First-principles data

δ′-Ti2N, +2.4% strain applied along the [001] axis
functional: DFT (r2SCAN)
average DOS within approximately ±0.2 eV of the Fermi level: 0.404 states/eV per atom
ΔE vs. the undeformed cell: 5.903 meV atom⁻¹
longitudinal stress in uniaxial tension (+) or compression (−): 6.560 GPa

SiC (I-4)
functional: DFT (r2SCAN)
remark: doubtful
harmonic mean of the directional hole effective masses: 0.468 m₀
experimental value: SiC (phase not stated): hole mass 1 m_e (mean value)

WSe2 (P-6m2), at p = 4 GPa
functional: DFT (LDA)
atomic volume: 20.0 Å³/atom
experimental value: WSe2 (P63/mmc) at ambient pressure: volume 20.26 Å³/atom (diffraction)

NaScAg2Cl6 (R3), at p = 6 GPa
functional: r²SCAN+rVV10
remark: doubtful
harmonic mean of the directional hole effective masses: 4.498 m₀